When IrCd2 [Fm-3m] is calculated with PBEsol (remark: without LO-TO splitting), the highest Γ-point phonon frequency is 149 cm^-1.
When Ge3Si3C2 [R3m] is calculated with PBEsol, the lowest Γ-point phonon frequency excluding acoustic modes (imaginary reported as negative) is 60.26 cm^-1.
When KNaLi2Te2 [P4mm, no. 99] is calculated with PET-MAD-S 1.6 (machine-learned potential) (remark: without LO-TO splitting), the highest Γ-point phonon frequency is 346 cm^-1.
We ran PBEsol+D3 on KHS [P21/m, no. 11] (+1.2% (001) biaxial strain) and found that its cell volume per atom is 22 Å³/atom.
When Ti3MoSi2 [P4/mmm] is calculated with r2SCAN, the ρab (phonon-limited, 300 K) is 79.63 μΩ·cm, the phonon-limited electrical resistivity ρc at 300 K is 57.08 μΩ·cm, the electron-phonon coupling constant λ is 0.518 and the electron mean free path λ (300 K) is 3.323 nm.
When Ru4GeSi3 [R3] (at 2 GPa) is calculated with r2SCAN, the cell length a is 6.659 Å, the lattice constant c is 8.260 Å, the crystal density is 8.812 g cm⁻³, the average nearest-neighbor distance is 2.391 Å, the smallest first-neighbour distance of silicon is 2.382 Å and the longest Si–neighbour distance in the first coordination sphere is 2.972 Å.
We ran HSE12s on MoPt2Au [P4/mmm, no. 123] and found that its cell volume per atom is 16 Å³/atom.
We ran HISS on alpha′-Ag3In [Pm-3m, no. 221] ([001], [110] shear strain component = +1.12%) and found that its computed bandgap is 0.0 eV.
When HfZn [P4/nmm] is calculated with HSE06, the computed bandgap is 0.0 eV.
When TiZrW2Si2 [I4mm, no. 107] is calculated with PBEsol, the computed bandgap is 0.0 eV.
We ran PBEsol on LaMoN3 [Pmc21] (+0.8% uniaxial strain along [010]) (remark: doubtful) and found that its orientationally averaged electronic relative permittivity εr,∞ is 14.71 and its direction-averaged n(0) is 3.835.
When CsK2Bi [Fm-3m] (on the lattice of CsK2Sb) is calculated with SCAN, the computed minimum direct energy gap is 1.012 eV.
When Ta2NbC3 [Amm2] is calculated with OFR2, the D(E) averaged from about 0.4 eV below to about 0.4 eV above EF is 0.757 states/eV per atom.
We ran HISS on Li3Cl2At [Imm2, no. 44] (+2.4% (001) biaxial strain) and found that its computed bandgap is 4.7 eV.
When NbMoCN [R3m, no. 160] (under 5 GPa pressure) is calculated with PET-OMAD-S (machine-learned potential), the cell volume per atom is 10 Å³/atom.
When Mg2Si2Bi3Sb [C2, no. 5] is calculated with PBEsol, the cell volume per atom is 32 Å³/atom.
When ZrNi6Al [P4/mmm, no. 123] is calculated with r²SCAN-L, the D(E) averaged from about 0.2 eV below to about 0.2 eV above EF is 0.739 states/eV per atom.
We ran PET-OMat-S (machine-learned potential) on MgGa2Se2Te2 [P1, no. 1] and found that its lowest Γ-point phonon frequency excluding acoustic modes (imaginary reported as negative) is 63.09 cm^-1.
Measurements on CuAlO2 (R-3m) find a volume of 10.04 Å³/atom (diffraction). We ran PBEsol+D3(BJ) on beta-CuAlO2 and found that its cell volume per atom is 11 Å³/atom.
When CaHAs [Pnma, no. 62] is calculated with r2SCAN (remark: without LO-TO splitting), the highest Γ-point phonon frequency is 2033 cm^-1.
When BaMgZn2 [Amm2] is calculated with HSE06, the formation energy is -0.1 eV per atom.
When MgNiPtZn [F-43m, no. 216] (at the lattice parameters of MgIrPtZn) is calculated with rMS-RPBEl (remark: doubtful: the cells may be in different spin or electronic states, so their differences needn't come from the stated change), the D(E) averaged from about 0.2 eV below to about 0.2 eV above EF is 0.354 states/eV per atom and the Fermi-surface average of vF is 6.504 10⁵ m/s.
We ran LAK on TiMnCoSn [F-43m, no. 216] (+1.5% (001) biaxial strain) and found that its cell volume per atom is 14 Å³/atom.
When Mg6AuGa [I4/mmm, no. 139] is calculated with PBEsol (remark: without LO-TO splitting), the highest Γ-point phonon frequency is 256 cm^-1.